First-principles data

monoclinic CsNa2Se3TaTe (space group #8) was studied in r2SCAN, where its hole mass (harmonic mean over directions) equals 1.049 m_e.
Within PBEsol, trigonal Hg2Mg2SSe3 (space group #156) (in the Mg2Cd2SSe3 lattice) is found to have a shear modulus (Hill average) of 13.89 GPa, a Young's modulus (Hill average) of 38.41 GPa, an elastic constant C11 of 75.21 GPa, an elastic constant C12 of 49.08 GPa, an elastic constant C13 of 40.76 GPa and an elastic constant C33 of 81.02 GPa.
Within PBEsol, orthorhombic LaOS (space group #64) (-3.6% equibiaxial strain in (010)) is found to have a volume of 18.0 Å³/atom. Experimentally, unstrained LaOS (Cmce) has a volume of 19.43 Å³/atom (diffraction).
Within PBEsol, trigonal AgAuNiSn (space group #156) (at 10 GPa) is found to have a volume of 15.8 Å³/atom.
orthorhombic AgO7S2Ta (space group #63) (-0.8% equibiaxial strain in (100)) was studied in HSE06+D3(BJ), where its calculated smallest direct gap equals 3.574 eV.
Within revM06, CdN3 (space group P21/c) is found to have a calculated band gap of 3.45 eV.
Pb5Zn2Se3Te4 (space group Imm2) was studied in PET-MAD-S 1.6 (machine-learned potential), where its formation energy equals -0.47 eV/atom.
Within PBEsol, CrCo2PtN (space group P4/mmm) is found to have a formation energy of -0.20 eV/atom.